DFT results

* AlO3Si in P-31m, uniaxial strain ε = -1% along [1-100]: hybrid DFT (HSE06) calculated bandgap energy 6.82 eV
* C26H12S8 in P-1: DD-RSH-CAM (remark: doubtful: the cell may not be fully relaxed) calculated bandgap energy 2.79 eV
* Na5AgAs2S8 in Pm, +1.5% uniaxial strain along [010], other dimensions held: DFT (r2SCAN) calculated bandgap energy 2.01 eV
* InSbTe4 in P-1: hybrid DFT (HSE06) calculated bandgap energy 0.00 eV
* ordered Zr0.5Ti1.5B in P-1, biaxial ε∥ = +0.75%, (100) plane: hybrid DFT (HSE06) calculated bandgap energy 0.00 eV
* As4HfNi3PdZr2 in Pm: DFT-LDA calculated bandgap energy 0.00 eV
* Mo2S2SeTe, atomically thin sheet: evGW0@r2SCAN calculated bandgap energy 2.23 eV
* Ca3OSi in Pnma: hybrid DFT (HSE06) calculated bandgap energy 0.65 eV [measured: band gap 0.87 eV (powder, diffuse reflectance)]
* C7H5N3S6 in P-1: DFT (r2SCAN) calculated bandgap energy 0.57 eV
* K4Ca4AsP3 in I4mm: PBEsol+D3 calculated bandgap energy 1.54 eV
* sodium chloride (NaCl), biaxial ε∥ = +0.75%, (110) plane: HSE06@PBE calculated bandgap energy 6.39 eV [measured: unstrained NaCl (rock-salt, Fm-3m): band gap 8.5 eV (approximate)]
* AlCo2GaIr4 in P4/mmm: hybrid DFT (HSE06) calculated bandgap energy 0.00 eV
* O12Sn3SrTi4 in Amm2, uniaxial strain ε = -1% along [010]: SG4 calculated bandgap energy 1.24 eV
* AlCu2Sr2 in R-3m, biaxial ε∥ = -2.4%, (0001) plane: DFT (r2SCAN) calculated bandgap energy 0.00 eV
* hexagonal zinc telluride in P63mc, biaxial ε∥ = -2.4%, (10-10) plane: N12 calculated bandgap energy 1.41 eV [measured: ZnTe (P63mc): band gap 2.3 eV (nanostructure, micro-photoluminescence of single nanowires at room temperature)]
* Mg2Pb3SSe4 in R3m: GW (G₀W₀@r2SCAN) calculated bandgap energy 1.37 eV
* PbS in Pm-3m, at 1.5 GPa: PBEsol+D3 calculated bandgap energy 0.00 eV [measured: PbS (NaCl type, Fm-3m) at ambient pressure: band gap 0.42 eV]
* Bi2O4Sr in C2/m, biaxial ε∥ = -2%, (100) plane: rev-vdW-DF2 calculated bandgap energy 2.54 eV
* AlCu2GaS4 in Ama2: hybrid DFT (HSE06) calculated bandgap energy 1.42 eV
* Al2AsSb in Aem2: PBE0 calculated bandgap energy 2.32 eV
* AsBrS in P-1: rVV10 (remark: doubtful: the cells may differ in a second way, such as a distortion that only some of them made, so their differences needn't come from the stated change) calculated bandgap energy 1.19 eV [measured: AsBrS (phase not stated): band gap 2.5 eV (temperature dependence of conductivity)]
* BeAs2 in C2/c, at 8 GPa: hybrid DFT (HSE06) calculated bandgap energy 0.96 eV
* Sc2LiAgTe4 in Ima2: DFT (r2SCAN) calculated bandgap energy 0.62 eV
* K3Te4V in I-43m: vdW-DF3-opt2 calculated bandgap energy 0.45 eV